Simulation summary

YScAl2N4 (space group R3m); r2SCAN+SOC; cell volume per atom: 10.6 Å³/atom
V$_2$CoRu (space group #123); r2SCAN meta-GGA; cell volume per atom: 12.8 Å³/atom
MoWPt6Cu4 (space group I4/mmm); EAM (force field); cell volume per atom: 14.0 Å³/atom
Y5CS5 (space group C2/m); DFT (PBEsol); cell volume per atom: 21.3 Å³/atom
V$_5$Pt$_4$Ni (space group #123); r2SCAN meta-GGA; cell volume per atom: 13.6 Å³/atom
Sm$_2$CrMoO$_8$ (space group #119); DFT (PBEsol); cell volume per atom: 14.7 Å³/atom
CdSn$_8$ (space group #139); DFT (PBEsol); cell volume per atom: 25.8 Å³/atom
Heusler VRu$_2$Ga; DFT (PBEsol); cell volume per atom: 13.2 Å³/atom
Ba2GeO4 (space group P21/m); rigid-ion Morse (force field); cell volume per atom: 18.3 Å³/atom
Ti$_3$Pt$_5$ (space group #123); SevenNet-0 (machine-learned potential); cell volume per atom: 15.9 Å³/atom [expt.: Ti3Pt5 (Ibam): volume = 15.21 Å³/atom (diffraction)]
FeCuO (space group #129); DFT (PBEsol) (remark: not the ground state); cell volume per atom: 10.2 Å³/atom
Al3GaTeSeS2 (space group Pm); DFT-LDA; cell volume per atom: 25.0 Å³/atom
Mn (space group P63/mmc); DFT-LDA; cell volume per atom: 10.1 Å³/atom [expt.: Mn (I-43m): volume = 12.20 Å³/atom (diffraction)]
Mg$_2$La$_3$Pt$_2$AuIn (space group #38); r2SCAN meta-GGA; cell volume per atom: 24.1 Å³/atom
Ag$_7$Cu$_2$ (space group #164); DFT (PBEsol); cell volume per atom: 15.6 Å³/atom
gamma-zirconium monohydride; SevenNet-0 (machine-learned potential); cell volume per atom: 13.3 Å³/atom [expt.: volume = 13.01 Å³/atom (diffraction)]
URe$_2$ (space group #194); r2SCAN meta-GGA; cell volume per atom: 17.9 Å³/atom [expt.: volume = 18.24 Å³/atom (diffraction)]
Mg2Rh (space group I4/mmm); DFT (PBEsol); cell volume per atom: 16.8 Å³/atom
TaTi$_5$Fe$_2$ (space group #115); r2SCAN meta-GGA; cell volume per atom: 14.9 Å³/atom
In2AlGaSe3Te (space group Pm); rev-vdW-DF2; cell volume per atom: 28.8 Å³/atom
Nb$_3$V$_3$CoRh (space group #146); HISS; cell volume per atom: 14.6 Å³/atom
V4Mo4Cr (space group I4/mmm); r2SCAN meta-GGA; cell volume per atom: 14.0 Å³/atom
CaHfNi$_2$ (space group #123); PET-OMat-S (machine-learned potential); cell volume per atom: 18.1 Å³/atom
PdRh$_4$Pt$_3$Ag$_4$ (space group #8); MACE-MPA-0 (machine-learned potential); cell volume per atom: 15.8 Å³/atom
YAgPb$_2$S$_4$ (space group #10); r2SCAN meta-GGA; cell volume per atom: 23.9 Å³/atom
PtInF6 (space group C2/m); r2SCAN+D3(BJ); cell volume per atom: 14.1 Å³/atom
Zr$_2$Ni$_2$Sb (space group #127); MACE-MPA-0 (machine-learned potential); cell volume per atom: 17.3 Å³/atom
Pd$_9$Sn$_2$Pb (space group #164); MACE-MPA-0 (machine-learned potential); cell volume per atom: 17.0 Å³/atom
MnS6F2 (space group C2/m); HSE06+D3 (remark: not the ground state); cell volume per atom: 19.4 Å³/atom
La$_4$Ce$_2$CoSn$_2$ (space group #38); DFT (PBEsol); cell volume per atom: 27.8 Å³/atom
LaCrF$_6$ (space group #225); optPBE-vdW; cell volume per atom: 19.4 Å³/atom
Zn$_2$PSb$_2$As (space group #9); DFT (PBEsol); cell volume per atom: 25.0 Å³/atom